{"formula": "RhPdAs", "sg": "P4/nmm", "xc": "r2SCAN", "mean atomic volume [Å3/atom]": 16}
{"formula": "Li4 P1 Te1", "sg": "P-1, #2", "xc": "r2SCAN", "mean atomic volume [Å3/atom]": 20}
{"formula": "F3 Li1 Mg1", "sg": "R3c, #161", "xc": "r2SCAN", "mean atomic volume [Å3/atom]": 10}
{"formula": "K1 Ni1 Pa1 Te3", "sg": "P2_1/m, #11", "xc": "r2SCAN+rVV10", "mean atomic volume [Å3/atom]": 32}
{"formula": "Ca2 I6 Pb1", "sg": "R-3m, #166", "xc": "r2SCAN+rVV10", "mean atomic volume [Å3/atom]": 41}
{"formula": "Rh1 Ta2 Ti8", "sg": "C2/m, #12", "xc": "r2SCAN", "mean atomic volume [Å3/atom]": 17}
{"formula": "K2CeErSe4", "sg": "P2/m", "xc": "r2SCAN+rVV10", "mean atomic volume [Å3/atom]": 30}
{"formula": "Br4 In1 K2 Rb1", "sg": "P2/m, #10", "xc": "r2SCAN+rVV10", "mean atomic volume [Å3/atom]": 36}
{"formula": "(H3O)Br·2H2O", "sg": "P1", "xc": "r2SCAN+rVV10", "mean atomic volume [Å3/atom]": 10}
{"formula": "YCuZn", "sg": "P-6m2", "xc": "r2SCAN", "mean atomic volume [Å3/atom]": 19}
{"formula": "Zr3Rh2PdZn2Al", "sg": "Amm2", "xc": "r2SCAN", "mean atomic volume [Å3/atom]": 17}
{"formula": "PtAu2In4", "sg": "P-1", "xc": "r2SCAN", "mean atomic volume [Å3/atom]": 22}
{"formula": "La4 Ru2 Zn3", "sg": "C2/m, #12", "xc": "r2SCAN", "mean atomic volume [Å3/atom]": 25}
{"formula": "Br6 Li1 Rb2 Rh1", "sg": "P-3m1, #164", "xc": "r2SCAN+rVV10", "mean atomic volume [Å3/atom]": 29}
{"formula": "Cu2GeS3 (copper germanium sulfide)", "sg": "Fdd2, #43", "xc": "r2SCAN", "mean atomic volume [Å3/atom]": 18}
{"formula": "RaSrBr4", "sg": "R-3m", "xc": "r2SCAN+rVV10", "mean atomic volume [Å3/atom]": 37}
{"formula": "O2 Pa2 S2 Se1", "sg": "R-3m, #166", "xc": "r2SCAN+rVV10", "mean atomic volume [Å3/atom]": 19}
{"formula": "Al1 O6 Pt1 Rh1", "sg": "P-31c, #163", "xc": "r2SCAN", "mean atomic volume [Å3/atom]": 10}
{"formula": "N1 S1 Sn2 Sr6", "sg": "Fm-3m, #225", "xc": "r2SCAN+rVV10", "mean atomic volume [Å3/atom]": 32}
{"formula": "Al1 Fr1 P2 S7", "sg": "C2, #5", "xc": "r2SCAN+rVV10", "mean atomic volume [Å3/atom]": 25}
{"formula": "NaMgPO4 (sodium magnesium phosphate)", "sg": "Pnma, #62", "xc": "r2SCAN", "mean atomic volume [Å3/atom]": 11, "experiment": "NaMgPO4 (P212121): volume 10.93 Å³/atom (293 K, diffraction)"}
{"formula": "C1 Co2 Si2 Y2", "sg": "C2/m, #12", "xc": "r2SCAN", "mean atomic volume [Å3/atom]": 15}
{"formula": "In1 Se2 Ti1", "sg": "R-3m, #166", "xc": "r2SCAN", "mean atomic volume [Å3/atom]": 25}
{"formula": "Ca2PdCu3P4", "sg": "P-4m2", "xc": "r2SCAN", "mean atomic volume [Å3/atom]": 16}